Calculated properties

When unstrained Ni0.5Pt0.5 (alloy, Fm-3m) is measured, the saturation moment per atom is 0.22 μB (average moment per atom). PBEsol gives monoclinic NiPt [P2/m] (uniaxial strain ∥ [001]: +3%, transverse dimensions constant) a net magnetic moment of 0.51 μB per atom.
MS-PBEl gives tetragonal Sc3Cu4 [I4/mmm] a net magnetic moment of 0.15 μB per atom.